Calculated properties

MACE-MPA-0 (machine-learned potential) gives YAg3C (Pm-3m) a formation energy of 0.57 eV per atom. Measurements on unstrained AlAs (F-43m) find a volume of 22.67 Å³/atom (diffraction). PET-OMat-S (machine-learned potential) predicts that wurtzite AlAs (P63mc) (+1.2% biaxial strain in the (10-10) plane) has a volume of 24.0 Å³ per atom. BLYP predicts that PtPd2NiSi4 (Pm) has a computed band gap of 0.00 eV. Measurements on MoSSe (Janus 1H monolayer, P3m1) find an optical gap of 1.75 eV (monolayer, 77 K, photoluminescence). WC gives Janus MoSSe (fixed GeSSe cell) a computed band gap of 0.00 eV.